Computed values

KNaI2 (R-3m); RPBE; lowest optical phonon at the zone centre (negative if imaginary) 39.08 cm⁻¹
GaAl2F9 (P-3m1); PET-MAD-S 1.6 (machine-learned potential); lowest optical phonon at the zone centre (negative if imaginary) 57.13 cm⁻¹
Cd2ZnTe3 (I-4m2), -3% uniaxial strain along [001]; PET-OMAD-S+D3(BJ) (machine-learned potential); lowest optical phonon at the zone centre (negative if imaginary) 32.62 cm⁻¹
tungstic oxide (Pm-3m), [111] axis strained uniaxially by -1.2%; DFT-PBEsol; lowest optical phonon at the zone centre (negative if imaginary) -260.5 cm⁻¹
SnSSe (P2/m), +3% uniaxial strain along [001], other dimensions held; PBE+D3(BJ); lowest optical phonon at the zone centre (negative if imaginary) 63.14 cm⁻¹
niobium(IV) selenide, ultrathin sheet, strained +1.2% along both in-plane axes; DFT-PBEsol; lowest optical phonon at the zone centre (negative if imaginary) 127.6 cm⁻¹
LuNaSSe (I41md), +1.5% uniaxial strain along [110], other dimensions held; DFT-PBE; lowest optical phonon at the zone centre (negative if imaginary) 46.72 cm⁻¹; mean electronic relative permittivity 6.050; long-wavelength refractive index (mean over directions) 2.460
SnSi3 (P3m1); GFN1-xTB (tight binding); lowest optical phonon at the zone centre (negative if imaginary) 55.44 cm⁻¹
ordered Mg0.5Zn0.5Se0.5Te0.5 (Pmm2), biaxial ε∥ = +0.5%, (001) plane; PET-OMat-S (machine-learned potential); lowest optical phonon at the zone centre (negative if imaginary) 57.69 cm⁻¹
Sb4O3S3 (C2); PBE+D3(BJ); lowest optical phonon at the zone centre (negative if imaginary) 22.54 cm⁻¹
tungsten disulphide (P63/mmc), biaxial ε∥ = -1%, (0001) plane; PBE+D3(BJ); lowest optical phonon at the zone centre (negative if imaginary) 30.64 cm⁻¹; mean electronic relative permittivity 11.54; long-wavelength refractive index (mean over directions) 3.397 [measured: unstrained WS2 (3R, R3m): electronic permittivity 19 (in the basal plane, 298 K, derived from reflectance at 0.83 um); unstrained WS2 (P63/mmc): refractive index 3.75 (at 1550 nm, in the basal plane, spectroscopic ellipsometry)]
ZrCoNiSi2 (I-4m2); PET-OMat-S (machine-learned potential); lowest optical phonon at the zone centre (negative if imaginary) 159.1 cm⁻¹